First-principles data

formula, symmetry, method, remark, mean atomic volume [Å^3/atom], expt.
monoclinic CrNbMo₂W₂C₆, Cm, PBEsol, doubtful: it relaxed to a cell whose proportions differ from the given one's by over 8%, 10.1, -
monoclinic Ga₄P₃Sb, Cm, SevenNet-l3i5 (machine-learned potential), -, 22.8, -
orthorhombic TiZrSi₄, Pmma, PBEsol, -, 15.1, -
orthorhombic Ge₃Si₂C₃, Fmm2, r²SCAN, -, 13.4, -
monoclinic Hg₄MgSSe₄, Cm, PET-MAD-S 1.6 (machine-learned potential), -, 28.3, -
cubic MnTa, Pm-3m, PBEsol, -, 13.9, -
monoclinic Be₂Cd₅ZnS₄Te₄, Cm, PBEsol, -, 25.5, -
tetragonal AlIn₄P₃Sb₂, I-4m2, PBEsol, -, 27.8, -
CuAu-type copper indium disulfide, -, PBEsol, -, 20.8, CuInS2 (I-42d): volume 21.04 Å³/atom (diffraction)
monoclinic In₃AuSr₂, Cm, PET-OMat-S (machine-learned potential), -, 28.9, -
orthorhombic ZnBa₂H₆, Fmmm, PBEsol, doubtful: it relaxed to a cell whose proportions differ from the given one's by over 8%, 13.0, -
KInI3, R3, HSE06, -, 45.8, -
cubic MgLiAs, F-43m, PET-OMAD-S (machine-learned potential), -, 19.4, -
cubic GaAu₂Zr, Fm-3m, PBEsol+SOC, -, 17.7, -
monoclinic TaZrHfTe₄Se₂, Cm, r2SCAN+rVV10, -, 27.9, -
triclinic BiSbSe₄, P-1, PET-MAD-S 1.6+D3(BJ) (machine-learned potential), -, 28.6, -
tetragonal Zn₂RuHf₃, P4/mmm, r²SCAN, -, 17.4, -
Sc3P2, Pnma, r2SCAN+D3(BJ)-ATM, -, 18.7, -
monoclinic MoWSSe₃, Pm, rev-vdW-DF2, -, 19.9, -
orthorhombic In₅Rh₆La, Cmmm, r²SCAN, -, 17.5, -
rhombohedral Al₄Pt₂Co, R-3m, PET-MAD-S 1.6 (machine-learned potential), -, 14.6, -
trigonal Au₆GeBi₂, P-3m1, PBEsol, -, 20.2, -
Pb4Si4Ge5C3, Imm2, r²SCAN, -, 21.4, -
BaSr2S3, C2/c, MACE-MPA-0 (machine-learned potential), -, 29.9, -